1. AlCo₂Ta (#123): PBE compression modulus 200 GPa
2. iron (Fe) (#225): LDA (remark: doubtful) compression modulus 344 GPa [experiment: Fe (Im-3m): bulk modulus 168 GPa (293 K)]
3. TlPbI3 (Pm-3m): PET-MAD-S 1.6 (machine-learned potential) compression modulus 17 GPa
4. SnMg₂SiN₄ (#82): PBE compression modulus 144 GPa
5. orthorhombic BaCl2 (Pnma): LDA compression modulus 43 GPa [experiment: bulk modulus 47.2 GPa]
6. δ′-niobium nitride: PBEsol compression modulus 342 GPa [experiment: NbN (hexagonal epsilon-NbN, P63/mmc): bulk modulus 373.3 GPa (ceramic, 300 K, ultrasonic interferometry)]
7. GaAl5N6 (R3): SevenNet-l3i5+D3(BJ) (machine-learned potential) compression modulus 200 GPa
8. InAlSbAs (Pmm2): PET-MAD-S 1.6 (machine-learned potential) compression modulus 54 GPa
9. Ga₄Pt (#69): PET-OMat-S (machine-learned potential) (remark: doubtful: it relaxed to a cell whose proportions differ from the given one's by over 8%) compression modulus 70 GPa
10. TiY₃N₄ (#221): SevenNet-l3i5 (machine-learned potential) compression modulus 190 GPa
11. WTeO₆ (#99): PBEsol compression modulus 203 GPa
12. Au₃Co₃Fe₂ (#115): EAM (force field) compression modulus 164 GPa